DFT results

According to r2SCAN meta-GGA, RbK7O4 [Imm2] has a formation energy of -1.1 eV/atom. At the rev-vdW-DF2 level, Sn5Te6 [R-3m] shows a formation energy of -0.3 eV/atom. At the LAK level, Cu4P3S4 [P-1] shows a calculated smallest direct gap of 1.615 eV. At the r2SCAN meta-GGA level, Nb3Mn5Co3Al [P3m1] shows a bulk modulus of 252 GPa. At the HSE06 hybrid DFT level, K2LaYO4 [P2/m] shows a formation energy of -2.8 eV/atom. According to r2SCAN meta-GGA, TiRuPt2Si5 [P3m1] has a formation energy of -0.6 eV/atom. At the MACE-MPA-0 (machine-learned potential) level, AgCeCu2 [P63/mmc] shows a bulk modulus of 67 GPa. According to GGA-PBEsol, RbCN [Pmmn] has a density of 2.408 g/cm³, a mean distance to the nearest neighbour of 1.783 Å, a lattice constant a of 4.414 Å, a lattice constant b of 6.385 Å, a lattice constant c of 5.456 Å and a mean distance from the Rb site to its 8 nearest neighbours of 3.161 Å. When RbCN (cubic, Fm-3m) is measured, the density is 2.32 g/cm³. According to r2SCAN meta-GGA, Zr4NiGa [P4/mcc] (at 12 GPa) has a lattice constant a of 6.454 Å, a lattice constant c of 5.120 Å, a density of 7.683 g/cm³, a mean distance to the nearest neighbour of 2.651 Å, a shortest distance from Ni to its first shell of neighbours of 2.560 Å and a longest distance from Ni to its first shell of neighbours of 2.696 Å. According to r2SCAN meta-GGA, WMoIr2Ni4 [Amm2] has a bulk modulus of 293 GPa. According to r2SCAN meta-GGA, Nb2AsP [Cm] (+1.5% uniaxial strain along [001]) has a lattice constant a of 12.07 Å, a lattice constant b of 3.383 Å, a lattice constant c of 10.32 Å, a density of 7.196 g/cm³, a mean distance to the nearest neighbour of 2.567 Å and a shortest distance from As to its first shell of neighbours of 2.596 Å. According to r2SCAN meta-GGA, In2Al5As4P3 [R3m] has a hole mass (harmonic mean over directions) of 0.309 m_e. According to r²SCAN+D4, GaBN2 [P-6m2] (at 2 GPa) has a volume of 12 Å³/atom. According to vdW-DF2, Pb3Mg3SSe5 [P3m1] has a calculated smallest direct gap of 0.987 eV. According to HSE03, FeO [I4/mmm] (on the lattice of FeN) has a largest spin moment on one atom of 3.650 μB. In experiments on FeO (Fm-3m), the ordered moment is 4.03 μB (for Fe, for the composition Fe₀.₉₉O, at 8 K, by neutron diffraction, on a powder). According to r²SCAN+rVV10, Sn5Se6 [R-3m] (+2% biaxial strain in the (0001) plane, other dimensions held) has a density of states within about 0.4 eV of the Fermi level of 0.431 states/eV per atom, an energy relative to the unstrained cell of 6.481 meV/atom and a mean in-plane stress, positive in tension of 1.901 GPa. At the r2SCAN meta-GGA level, GdSiO [C2/m] shows a transverse speed of sound in a polycrystal of 3.276 km/s and an elastic Debye temperature of 414.4 K. According to OFR2, Ir3Pt2Al5 [P4/mmm] (-2% biaxial strain in the (001) plane) has a calculated band gap of 0.0 eV. At the r2SCAN meta-GGA level, BeHgZn2Te2Se2 [P1] shows a formation energy of -0.5 eV/atom. According to r2SCAN meta-GGA, YAlO2S [P4mm] (-3.6% biaxial strain in the (001) plane) has a median energy of the optical transitions of 8.560 eV, an energy relative to the unstrained cell of 42.53 meV/atom and a mean in-plane stress, positive in tension of -13.56 GPa. At the r2SCAN meta-GGA level, Cr2NbWN4 [P3m1] (+1.6% biaxial strain in the (0001) plane, other dimensions held) shows a density of states within about 0.2 eV of the Fermi level of 0.380 states/eV per atom and a mean in-plane stress, positive in tension of 9.530 GPa. According to DFT-LDA, AlB4N5 [I-4] has a calculated smallest direct gap of 4.646 eV. At the r2SCAN meta-GGA level, NaH6PO6 [P212121] (at 5 GPa) shows a calculated smallest direct gap of 6.561 eV. At the GGA-PBEsol level, Co2Pt2Ni3 [R-3m] shows a lowest optical phonon at the zone centre (negative if imaginary) of 46.66 cm⁻¹. At the PET-OMat-S (machine-learned potential) level, Ta3Nb2CrC6 [P3m1] (-1.5% uniaxial strain along [1-100]) shows a volume of 11 Å³/atom. According to DFT-LDA, Li4IrAuIn2 [P-6m2] (on the lattice of Mg4IrAuIn2) (remark: doubtful) has a density of states within about 0.2 eV of the Fermi level of 0.511 states/eV per atom. At the HSE06 hybrid DFT level, MnPt2Pd8 [C2/m] (spins ferromagnetic) (remark: doubtful: it includes the strain energy of another functional's geometry) shows a formation energy of -0.2 eV/atom. According to r²SCAN+rVV10, AuTlI4 [C2/m] has an electron effective mass of 0.39 m_e. At the GGA-PBEsol level, Sr2Zn3Ga4Si [P-4m2] shows a volume of 20 Å³/atom. According to PET-OMAD-S (machine-learned potential), Ga7N3P3As [Imm2] has a shear modulus (Hill average) of 55.41 GPa, a Young's modulus (Hill average) of 141.8 GPa, a Poisson's ratio (Hill average) of 0.279, a Vickers hardness (empirical estimate) of 8.367 GPa, a longitudinal speed of sound in a polycrystal of 5.951 km/s and a transverse speed of sound in a polycrystal of 3.293 km/s. According to PET-OMat-S (machine-learned potential), HfMo2Mn [F-43m] has a shear modulus (Hill average) of 68.54 GPa, a Young's modulus (Hill average) of 183.7 GPa, an elastic constant C11 of 330.0 GPa, an elastic constant C12 of 122.3 GPa, an elastic constant C44 of 51.58 GPa and a Poisson's ratio (Hill average) of 0.340. According to HSE06 hybrid DFT, Pt3ZnPbSb [Cm] has a calculated band gap of 0.0 eV.